GeSiO4 (Cmmm); rigid-ion Morse (force field); min. optical phonon freq. at Γ (imag. as negative) 189.2 1/cm
ordered W0.5Mo0.5S2 (P-6m2), (0001) in-plane biaxial strain of +2%, no out-of-plane cell relaxation; PET-OMat-S+D3(BJ) (machine-learned potential); min. optical phonon freq. at Γ (imag. as negative) 23.28 1/cm
4H-carborundum; PBE+D3(BJ); min. optical phonon freq. at Γ (imag. as negative) 190.9 1/cm; one-third of the trace of the high-frequency dielectric tensor 7.070 [measured: electronic permittivity = 6.56 (4-layer polytype, in the basal plane, long-wavelength limit of Cauchy fit to measured indices)]
ordered InP0.5As0.5 (Pm); PET-OMat-S (machine-learned potential); min. optical phonon freq. at Γ (imag. as negative) 41.20 1/cm
Sn2Si4CGe5 (P3m1); PET-OMat-S (machine-learned potential); min. optical phonon freq. at Γ (imag. as negative) 32.72 1/cm
ordered Cd0.5Zn0.5Te (R3m), pressure: 0.5 GPa; bond-order (force field); min. optical phonon freq. at Γ (imag. as negative) 62.31 1/cm
NaIO2F2 (Cmcm), +1.2% biaxial strain parallel to (010); GGA-PBEsol; min. optical phonon freq. at Γ (imag. as negative) 49.50 1/cm; one-third of the trace of the high-frequency dielectric tensor 2.754; polarization-averaged long-wavelength refractive index 1.660
YIn2N3 (P-3m1); PET-OMat-S (machine-learned potential); min. optical phonon freq. at Γ (imag. as negative) 95.04 1/cm
NbW2O8 (Cmmm); CHGNet 0.3.0 (machine-learned potential); min. optical phonon freq. at Γ (imag. as negative) -280.9 1/cm
KLiBi2O6 (R32); SevenNet-l3i5 (machine-learned potential); min. optical phonon freq. at Γ (imag. as negative) -175.1 1/cm
Cd5ZnS3Se3 (P3m1); MACE-MPA-0 (machine-learned potential); min. optical phonon freq. at Γ (imag. as negative) 22.08 1/cm
ScSi2TaO8 (I-4m2); GGA-PBE; min. optical phonon freq. at Γ (imag. as negative) 143.1 1/cm
HfNbCN (P4/mmm), (001) in-plane biaxial strain of +1.5%, no out-of-plane cell relaxation; SevenNet-0 (machine-learned potential); min. optical phonon freq. at Γ (imag. as negative) 83.45 1/cm
Ga3PAs2 (P3m1); MACE-MPA-0 (machine-learned potential); min. optical phonon freq. at Γ (imag. as negative) 58.57 1/cm
ordered Mg0.75Zn0.25S (Pm-3m), -1.5% biaxial strain parallel to (001); RPBE (remark: doubtful); min. optical phonon freq. at Γ (imag. as negative) -58.00 1/cm
stannite copper cadmium tin selenide (I-42m), -1.6% biaxial strain parallel to (001); GGA-PBEsol; min. optical phonon freq. at Γ (imag. as negative) 44.95 1/cm